Simulation summary

When cubic Ti3PtO in Pm-3m, no. 221 is calculated with HSE06, the calculated band gap Eg is 0.00 eV. When hexagonal LaNiAl in P-62m, no. 189 is calculated with r²SCAN, the formation energy is -0.51 eV per atom. When In6N4PAs in P3m1 (+2% biaxial strain in the (0001) plane) is calculated with mBEEF (remark: doubtful), the strain energy is 6.715 meV atom⁻¹. We ran HSE06 on tetragonal Hg4S3Se in P-4m2, no. 115 and found that its calculated band gap Eg is 0.28 eV. We ran r2SCAN+rVV10 on rhombohedral CoAu2AgIn2 in R3m, no. 160 (in the PdAu2AgIn2 lattice) and found that its near-Fermi-level density of states (DOS, window half-width ≈ 0.2 eV) is 0.575 states/eV per atom, its degree of spin polarisation around EF is -43.10 % and its maximum atom-resolved spin moment is 2.099 μ_B. We ran GGA-PBEsol on Rb2PbSb2 in Ibam and found that its min. optical phonon freq. at Γ (imag. as negative) is 29.93 cm⁻¹. We ran WC on Y5LiIn4 in P4/mmm (at 4 GPa) and found that its near-Fermi-level density of states (DOS, window half-width ≈ 0.2 eV) is 0.681 states/eV per atom. We ran mBEEF on hcp Nb in P63/mmc and found that its atomic volume is 18.1 Å^3/atom. In the lab, Nb (Im-3m) shows a volume of 18.07 Å³/atom (diffraction). We ran r2SCAN+D3(BJ) on triclinic C2H18HgN2O12S2 in P-1, no. 2 (under 1 GPa pressure) and found that its CBM effective mass is 1.36 m₀. We ran HLE16 on Pb3ZnS4 in P-43m and found that its CBM effective mass is 0.44 m₀. We ran r2SCAN+rVV10 on orthorhombic Pb3O4 in Pbam, no. 55 (+1% (001) biaxial strain) and found that its atomic volume is 16.7 Å^3/atom. Experiment gives unstrained Pb3O4 (P42/mbc) a volume of 18.20 Å³/atom (293 K, diffraction). When cubic Zr3TiO8 in P-43m, no. 215 (under 2.5 GPa pressure) is calculated with DD-r2SCANH, the calculated lowest direct bandgap is 5.611 eV. When In2NiAu3Sn3 in P3m1 is calculated with vdW-DF-C09, the formation energy is 0.03 eV per atom. When Sr2Ni4Mg3Zn3 in P2/m is calculated with HSE06 (remark: doubtful: it includes the strain energy of another functional's geometry), the configurational energy (Cmmm ordering taken as zero) is -12.44 meV atom⁻¹. We ran HSE06 on monoclinic FeAsP in P2/m, no. 10 and found that its calculated band gap Eg is 1.15 eV. When cubic SrTaO3 (+4.5% (110) biaxial strain, out-of-plane dimension fixed) is calculated with HSE06, the near-Fermi-level density of states (DOS, window half-width ≈ 0.2 eV) is 0.212 states/eV per atom, the strain energy is 67.67 meV atom⁻¹ and the mean biaxial stress (tension positive) is 16.61 GPa. When tetragonal ZrTaRu2 in P4/mmm, no. 123 (uniaxial strain ∥ [100]: +2.4%) is calculated with r²SCAN, the near-Fermi-level density of states (DOS, window half-width ≈ 0.2 eV) is 0.869 states/eV per atom, the Fermi velocity averaged over the Fermi surface is 3.142 10⁵ m/s and the longitudinal stress in uniaxial tension (+) or compression (−) is 2.673 GPa. When hexagonal TiN in P-6m2, no. 187 is calculated with HSE06, the magnetic moment per atom is 0.47 μ_B/atom. We ran SCAN on Hf2TiPd2Ni2Sb4 in Pm and found that its near-Fermi-level density of states (DOS, window half-width ≈ 0.4 eV) is 0.374 states/eV per atom. We ran r²SCAN on tetragonal Li in I4/mmm, no. 139 and found that its near-Fermi-level density of states (DOS, window half-width ≈ 0.4 eV) is 0.441 states/eV per atom, its VRH shear modulus G is 4.24 GPa, its Hill-averaged Young's modulus is 11.48 GPa, its single-crystal elastic constant C11 is 27.23 GPa, its single-crystal elastic constant C12 is 1.51 GPa and its single-crystal elastic constant C13 is 10.57 GPa. In experiments on Li (bcc, Im-3m), the Young's modulus is 11.5 GPa. In experiments on Li (phase not stated), the shear modulus is 4.2 GPa (83 K, low reliability). We ran GW (G₀W₀@HSE06) on monoclinic KAgHgS2 in C2/m, no. 12 (+3% (010) biaxial strain, out-of-plane dimension fixed) and found that its calculated band gap Eg is 1.49 eV. When orthorhombic LaFeCo in Imma, no. 74 (in the ScFeCo lattice) is calculated with GAM, the magnetic moment per atom is 0.87 μ_B/atom. When ZnTe in P6422 (-2% biaxial strain in the (10-10) plane) is calculated with r²SCAN, the CBM effective mass is 0.09 m₀. Measurements on unstrained ZnTe (phase not stated) find an electron mass of 0.122 m_e (3.5 K, cyclotron resonance). We ran HSE06 on rhombohedral Ni3Cu2 in R-3m, no. 166 and found that its magnetic moment per atom is 0.52 μ_B/atom.